DFT results

Calculations on orthorhombic tantalum titanium zinc silicide (TaTi3Zn2Si2) (No. 42) with DFT (PBEsol) yield a N(E) within ~0.4 eV of EF of 0.658 states/eV per atom and a ΔE_mix vs. Pmmm Ti2ZnSi and Pmmm Ta2ZnSi of -10.84 meV atom⁻¹.

Calculations on the rhombohedral intermetallic Hf2CoAuSn2 (11-20) surface (No. 160) (4.4 Å thick film) with DFT (PBEsol) yield a surface energy per unit area of 1.72 J m-2.

Calculations on the (100) surface of Zn5S3SeTe (Imm2) (3.9 Å film) with DFT (PBEsol) yield a surface energy per unit area of 0.35 J m-2.

Calculations on the monoclinic intermetallic Co3Al4 (001) surface (No. 12) (9.0 Å thick film) with DFT (PBEsol) yield a N(E) within ~0.2 eV of EF of 1.047 states/eV per atom.

With mBJ, we obtain for PbBiFeZrO6 (Imm2) a magnetic moment of 0.50 μB per atom.

Calculations on a (110) film of GaP (about 10 Å thick) with PBE0@PBE yield an electron affinity (EA) of 3.87 eV.

Calculations on orthorhombic GaAlNP (No. 17) with DFT (PBEsol) (remark: doubtful) yield a N(E) within ~0.4 eV of EF of 0.060 states/eV per atom.

With DFT (r2SCAN), we obtain for a 2D sheet of 6R-tantalum(IV) sulfide (No. 160) (layer count 4) a N(E) within ~0.2 eV of EF of 0.552 states/eV per atom.

With PBE+D3(BJ), we obtain for a sheet of Cd3HgCl5Br3 (Cm) (1 layer) an electron band mass of 0.76 m0.

Calculations on a (0001)-cut slab of Ce2O3 (cerous oxide) (thickness ~12 Å, Se replacing the outermost O atoms) with DFT (PBEsol) (remark: doubtful) yield a N(E) within ~0.2 eV of EF of 2.025 states/eV per atom.

With r²SCAN+rVV10, we obtain for the point defect Zr(Hf) in monoclinic Hf2Sn2S7Te (No. 8) (1/4 substitution) (remark: doubtful: it includes the strain energy of another functional's geometry) a substitutional energy of 0.04 eV.

Calculations on AlGaP2 (Cm) with r²SCAN+D3(BJ) (remark: doubtful: it includes the strain energy of another functional's geometry) yield a ΔHf of -0.38 eV per atom.

With DFT (PBE), we obtain for a (001) film of NiGe (about 12 Å thick, with Si for the outermost Ge) a N(E) within ~0.2 eV of EF of 0.424 states/eV per atom.

Calculations on tetragonal Ti2Mo2CN (No. 119) with DFT (PBEsol) yield a ΔHf of -0.69 eV per atom.

Calculations on the neutral point defect Va(N) (site 2 of 2) in β-silicon nitride (28-atom host supercell, Si-rich regime) with optB86b-vdW (remark: doubtful: it includes the strain energy of another functional's geometry) yield an energy of formation of 3.71 eV.

Measurements on bulk SiO2 (P42/mnm) find an optical gap of 8.75 eV (single crystal, 290 K, optical absorption threshold). With HSE06@PBE, we obtain for the (110) surface of orthorhombic tridymite (silicon dioxide) (No. 20) (13.2 Å thick film) a calculated minimum direct band gap of 3.473 eV.

With DFT (PBE), we obtain for the neutral point defect Va(In) in a sheet of InGaSeTe (supercell of 36 atoms) (remark: doubtful) a WF of 5.13 eV.

With DFT-LDA, we obtain for the monoclinic PtPdSe2S2 (001) surface (No. 14) (11.3 Å thick film) a mean nearest-neighbour distance of 2.266 Å, a slab thickness d between the centres of the outermost atoms of 10.54 Å and a minimum nearest-neighbour distance of 2.108 Å.

With WC, we obtain for the (010) surface of orthorhombic Ta2O5 (tantalum(V) oxide) (No. 65) (19.5 Å thick film) an ionization potential of 5.67 eV.

Calculations on TiVO4 (P-421m) with DFT (PBEsol) yield a ΔHf of -2.79 eV per atom.

Calculations on monoclinic Hf2Ti2N4Br3Cl (No. 6) with PBE+D3(BJ) (remark: doubtful) yield an electron band mass of 0.48 m0.

With DFT (PBE), we obtain for the fcc nickel (111) surface (6.1 Å thick film) a N(E) within ~0.2 eV of EF of 1.899 states/eV per atom, a spin polarization ratio near the Fermi energy of -82.80 % and a largest single-site spin moment (m_max) of 0.687 μB.

With PBE+D3, we obtain for the neutral point defect Va(Al) (5-fold site) in alpha-aluminium sulphide (No. 169) (supercell of 30 atoms) a total spin moment per cell of 1 μB and a largest single-site spin moment (m_max) of 0.530 μB.

Calculations on the rhombohedral intermetallic RuIr (11-20) surface (No. 166) (6.8 Å thick film) with DFT (PBE) yield a surface energy per unit area of 2.92 J m-2.